Computed values

According to DFT (r2SCAN), anticotunnite dimagnesium silicide has a volume of 20 Å³ per atom. Experiment gives Mg2Si (Fm-3m) a volume of 21.22 Å³/atom (diffraction).

At the DFT (r2SCAN) level, iridium thallium germanide (IrTlGe4) (space group I4/mcm, No. 140) shows a density of 8.47 g/cm³, an energy above competing phases of 166 meV/atom, a cohesive energy of 4.09 eV/atom and a states at Fermi level of 0.22 per eV per atom.

According to DFT (r2SCAN), Fe2GaIrO6 (space group R3) has a magnetisation μ0M in r2SCAN of 0.00 T.

At the DFT (PBE) level, GeTe2Zr4 (space group I4/mcm, No. 140) shows an energy of formation of -0.8 eV per atom.